Computed values

Q: What does DFT (r2SCAN) give for KYS2 [R-3m]?
A: The single-crystal elastic constant C13 is 24.98 GPa, the single-crystal elastic constant C33 is 77.08 GPa, the single-crystal elastic constant C44 is 28.88 GPa, the Poisson's ratio from the Hill-averaged bulk and shear moduli is 0.232, the polycrystalline longitudinal sound velocity is 5.353 km/s and the transverse elastic wave velocity in the polycrystal is 3.164 km/s.

Task: estimate the rVV10 result for C6H14N4O4S2 [P-1].
Answer: volume 10.0 Å3/atom
Experiment gives it a volume of 10.85 Å³/atom (300 K, diffraction).